First-principles data

AcNiGa$_3$ in No. 107, (110) facet, no spin; DFT (r2SCAN); E$_{vac}$ − E$_F$: 3.64 eV
K$_2$MnV$_2$O$_7$ in No. 113; r²SCAN+U; bipolar splitting energy: 0.00 eV
NbZn$_2$Ga in No. 123; DFT (r2SCAN); net magnetic moment μ: 0.00 Bohr magnetons per atom
MgFeIr in No. 74; DFT (r2SCAN); formation energy: -0.23 eV atom⁻¹
Ra$_2$HBr$_2$F in No. 129; AFQMC on cohesion (with the RPA's size correction); cohesive energy from auxiliary-field quantum Monte Carlo: 3.99 eV atom⁻¹; relative correlation contribution to the cohesive energy: 25 %
LiV2N3 in Cmcm; DFT (r2SCAN) (remark: the magnetic order is undecided); largest atom-resolved magnetic moment: 0.41 Bohr magnetons; magnetic polarization J: 0.00 T; absolute spin polarisation at the Fermi level: 0.00 %; magnetic energy difference ΔE = E$_{other}$ − E$_{FM}$ (lowest-energy other order): -3 meV per magnetic atom
Fe$_4$Ni$_3$ in No. 139; PBEsol+DMFT at 600 K with a fixed double counting; magnetic-ion contribution to the states at the poorer edge of the DMFT gap (0 if there is no gap or a wide band sets it): 0.00 %
Ba3SnRuO7 in I4mm; DFT (r2SCAN); cell volume per atom: 14.9 A^3/atom
realgar (As$_4$S$_4$) in No. 14; r²SCAN+rVV10; cell volume per atom: 25.0 A^3/atom; vs measured: volume 24.97 Å³/atom (293 K, diffraction)
TaVO$_4$ in No. 109; spin-polarised G0W0@HSE06 (with r²SCAN+U's spin-orbit coupling added); conduction band edge spin splitting (HSE06+G0W0 with SOC): 0.30 eV; QP band gap E$_g$ (G0W0/HSE06, with SOC): 3.10 eV; HSE06+G0W0+SOC energy of the lowest empty d level relative to the conduction band minimum: 0.00 eV
MnFeAl4 in P4/mmm; PBEsol+DMFT at 600 K with a fixed double counting, paramagnetic; DMFT spectral gap in the paramagnetic state: 0.0 eV; DMFT mass enhancement: 2.82; Sommerfeld parameter γ per f.u. in dynamical mean-field theory (DMFT): 40.1 mJ/(mol K²); largest DMFT instantaneous on-site magnetic moment (z component): 2.35 Bohr magnetons; DMFT long-time local moment along one axis in the paramagnetic state, maximum over sites: 1.48 Bohr magnetons
As$_2$TeSe$_2$ in No. 14; hybrid DFT (HSE06); calculated lowest direct bandgap: 2.10 eV